First-principles data

Task: estimate the r²SCAN+rVV10 result for MoWF10 in P-1.
Answer: E_f -2.7 eV atom⁻¹

Q: What does HSE give for Ga₄Sn₂TeS in No. 82?
A: The E_f is -0.2 eV atom⁻¹.

Task: estimate the r²SCAN+rVV10 result for RaSrF2 in R-3m.
Answer: E_f -3.1 eV atom⁻¹

Q: What does N12 give for ZrScPd4Zn6 in I4mm?
A: The E_f is -0.5 eV atom⁻¹.

Task: estimate the GGA-PBEsol result for MgSb2C2 in P-3m1 (remark: doubtful: it relaxed to a cell whose proportions differ from the given one's by over 8%).
Answer: E_f 0.6 eV atom⁻¹

Q: What does TM give for Cu4Zn2Si2Se5S3 in P1 (remark: doubtful: it includes the strain energy of another functional's geometry)?
A: The E_f is -0.4 eV atom⁻¹.

Q: What does LDA give for TiZrPtSe₆ in No. 149?
A: The E_f is -0.9 eV atom⁻¹.

Task: estimate the r²SCAN result for BaNiSO in Cmcm.
Answer: E_f -1.6 eV atom⁻¹

Q: What does vdW-DF-cx give for Zn₃Al in No. 65?
A: The E_f is 0.0 eV atom⁻¹.

Task: estimate the PET-MAD-S 1.6 (machine-learned potential) result for ordered Ti₀.₅Zr₀.₅Si in No. 12.
Answer: E_f -0.5 eV atom⁻¹

Task: estimate the GGA-PBEsol result for Zr3C in Immm.
Answer: E_f -0.4 eV atom⁻¹

Q: What does MACE-MPA-0 (machine-learned potential) give for Hf₂V₃Cu in No. 166?
A: The E_f is 0.0 eV atom⁻¹.

Task: estimate the AM05 result for TaZrCrMo3 in R3m.
Answer: E_f 0.0 eV atom⁻¹

Task: estimate the RPA@r²SCAN result for GaN (gallium mononitride) in No. 194.
Answer: E_f 0.0 eV atom⁻¹
Measurements on GaN (P63mc) find a formation enthalpy of -160 kJ/mol (298 K, thermochemical tables).

Q: What does OFR2 give for ordered LaAl₁.₅Ga₀.₅ in No. 25?
A: The E_f is -0.6 eV atom⁻¹.

Task: estimate the PET-MAD-S 1.6 (machine-learned potential) result for FrCs₃Pt₂H₄ in No. 38.
Answer: E_f -0.4 eV atom⁻¹